DFT results

| compound | space group | case | theory | remark | result | experimental value |
|---|---|---|---|---|---|---|
| KCl(110)/FeSe2(101) junction | - | - | r2SCAN+rVV10 | - | W_sep 0.281 J m⁻²; shortest distance across the interface 2.51 Å; interface dipole potential -0.951 eV | - |
| NaBr(110)/PtS(101) junction | - | - | r2SCAN+rVV10 | - | W_sep 0.541 J m⁻²; shortest distance across the interface 2.52 Å; interface dipole potential -1.50 eV | - |
| Pt3Ba on amorphous SiO2 | - | - | r2SCAN with HSE06 band edges | a learned potential made the glass; doubtful | p-type Schottky barrier height 6.12 eV | - |
| Cu3Al(100) on top of B6O(10-11) | - | - | r2SCAN+rVV10 with HSE06 band edges | this method failed a lab check: a barrier's change between two metals on one substrate | n-type Schottky barrier height 1.43 eV; p-type Schottky barrier height 1.37 eV | - |
| Pt(001) on Y2SiO5(−111) (X2 oxyorthosilicate structure) | - | - | r2SCAN+rVV10 | this method failed a lab check: a work of adhesion's change between two substrates | W_sep 1.59 J m⁻²; min(W_sep, 2γ_metal) 1.59 J m⁻²; equilibrium contact angle 111 degrees | - |
| ErAs/GaP(001) interface | - | - | DFT-r2SCAN | - | interfacial energy 0.704 J m⁻² | - |
| Ba3Cd2F4Sb2 | I4/mmm | - | r2SCAN+rVV10 | - | net spin moment 0.00 μB/atom | - |
| Sr3SiO5(110) grown on CdP2(010) | - | - | r2SCAN+rVV10 with HSE06 band edges | - | ΔE_v (film relative to the substrate) -1.25 eV; ΔE_c (film relative to the substrate) 2.24 eV | - |
| InAs/In0.8125Ga0.1875As heterojunction, (001) orientation, at the in-plane lattice constant of In0.81Al0.19As | - | - | HSE06 + spin-orbit coupling | - | ΔE_c (second layer relative to the first layer) 0.0346 eV; ΔE_v (first layer relative to the second layer) 0.0432 eV; calculated band gap of the first layer 0.313 eV; calculated band gap of the second layer 0.391 eV | - |
| Ca2HfO6Sn | P2_1/c | partner: Al(001) | r2SCAN+rVV10 with HSE06's edges | - | n-type Schottky barrier height with Al(001) (r2SCAN+rVV10, HSE06 band edges) 2.27 eV; r2SCAN+rVV10 Schottky barrier (E_F − E_VBM) against Al(001) using HSE06 band edges 3.93 eV | - |
| Ge/GaAs0.5Sb0.5 heterojunction, (110) orientation, at the in-plane lattice constant of In0.1875Al0.125Ga0.6875As | - | - | HSE06 + spin-orbit coupling | - | ΔE_v (first layer relative to the second layer) 0.0705 eV; calculated band gap of the first layer 0.447 eV; calculated band gap of the second layer 0.837 eV | - |
| GaInO6Te | P321 | - | r2SCAN+rVV10 | - | average volume per atom 11.2 Å^3/atom | - |
| cubic BN(100) grown on CaZrO3(010) | - | - | r2SCAN+rVV10 with HSE06 band edges | - | ΔE_v (film relative to the substrate) 2.26 eV; ΔE_c (film relative to the substrate) 2.42 eV | - |
| D019 Ni3Zr | P6_3/mmc | compare: elements | DFT (LDA) | - | V_0 (LDA) 12.24 Å^3/atom; E_form calculated within the LDA -0.515 eV per atom | volume 13.13 Å³/atom (diffraction) |
| In0.875Ga0.125As/AlAs0.6875Sb0.3125 heterojunction, (001) orientation, at the in-plane lattice constant of In0.375Al0.625As | - | - | HSE06 + spin-orbit coupling | - | ΔE_c (second layer relative to the first layer) 0.944 eV; ΔE_v (first layer relative to the second layer) 0.278 eV; calculated band gap of the first layer 0.376 eV; calculated band gap of the second layer 1.60 eV | - |
| TaC(100) on top of BeSe(100) | - | - | r2SCAN+rVV10 with HSE06 band edges | this method failed a lab check: a barrier's change between two metals on one substrate | n-type Schottky barrier height 1.90 eV; p-type Schottky barrier height 1.44 eV | - |
| AlGaN2(100) [wurtzite (11-20)] grown on Si2N2O(110), lattice match 2 | - | - | r2SCAN+rVV10 with HSE06 band edges | - | ΔE_v (film relative to the substrate) 0.991 eV; ΔE_c (film relative to the substrate) -1.27 eV | - |
| WSTe/GaS bilayer | - | - | r2SCAN+rVV10 with HSE06 band edges | - | ΔE_c (top layer relative to the bottom layer) 0.549 eV | - |
| Ho/ZnS(110) interface | - | - | r2SCAN with HSE06 band edges | this method failed a lab check: a barrier's change between two contacts on one III–V crystal; this method failed a lab check: a barrier's change between two nitrides or other such compounds on Si or Ge; 4f levels left out | n-type Schottky barrier height 0.787 eV; p-type Schottky barrier height 2.57 eV | - |
| P4/nmm BiOI(001) on Fm-3m AgBr(100) | - | - | r2SCAN+rVV10 with HSE06 band edges | - | ΔE_v (film relative to the substrate) -1.55 eV; ΔE_c (film relative to the substrate) -1.48 eV | - |
| ZnF2(100) grown on Si(100), lattice match 2 | - | - | r2SCAN+rVV10 with HSE06 band edges | - | ΔE_v (film relative to the substrate) -4.88 eV; ΔE_c (film relative to the substrate) 0.157 eV | - |
| La2ZrO5 | Pnma | - | DFT-HSE06 | - | calculated E_g (direct) 5.21 eV; calculated band-gap energy (incl. SOC) 5.20 eV | - |
| P4/nmm CuMnAs(001) on Fm-3m NaBr(100) | - | - | r2SCAN+rVV10 with HSE06 band edges | this method failed a lab check: a barrier's change between two metals on one substrate | n-type Schottky barrier height 1.74 eV; p-type Schottky barrier height 3.60 eV | - |
| O in Cu at 550 K | - | - | DFT-r2SCAN | - | grain-boundary segregation free energy ΔG_seg -0.853 eV; lowest site segregation energy ΔE_seg -1.21 eV; ΔV per solute atom 11.5 Å^3 | - |
| NaBr(100)/ZnGa2Te4(100) junction | - | - | r2SCAN+rVV10 | - | W_sep 0.154 J m⁻²; shortest distance across the interface 3.45 Å; interface dipole potential -0.00231 eV | - |
| GaN3TiZn | Cc | - | a fit to the RPA's screening (on r2SCAN's bands) | - | inverse screening length 1.42 Å⁻¹ | - |
| TiO2(112) [I4_1/amd]/BaSrTi2O6(110) [perovskite (100)] junction | - | - | r2SCAN+rVV10 | - | W_sep 1.59 J m⁻²; shortest distance across the interface 1.84 Å; interface dipole potential 1.23 eV | - |
| Ir(001)–MgGa2O4(001) (spinel structure) interface | - | - | r2SCAN+rVV10 | this method failed a lab check: a work of adhesion's change between two substrates | W_sep 1.32 J m⁻²; min(W_sep, 2γ_metal) 1.32 J m⁻²; equilibrium contact angle 129 degrees | - |
| Al(111) on top of Cs2TeCl6(111) | - | - | r2SCAN+rVV10 with HSE06 band edges | this method failed a lab check: a barrier's change between two metals on one substrate | n-type Schottky barrier height 1.40 eV; p-type Schottky barrier height 1.79 eV | - |
| MoP2(111)/WP2(111) junction, lattice match 2 | - | - | r2SCAN+rVV10 | - | W_sep 3.94 J m⁻²; shortest distance across the interface 2.48 Å; ΔΦ (film relative to the substrate) 0.220 eV | - |
| WTeS/PtSeS bilayer | - | - | HSE06 with r2SCAN's spin-orbit shift | - | calculated band gap of the bottom layer 2.11 eV; calculated band gap of the top layer 1.65 eV | - |
| P6222 NbGe2(10-10) on F-43m SiC(110) | - | - | r2SCAN+rVV10 with HSE06 band edges | this method failed a lab check: a barrier's change between two metals on one substrate | n-type Schottky barrier height 0.764 eV; p-type Schottky barrier height 1.46 eV | - |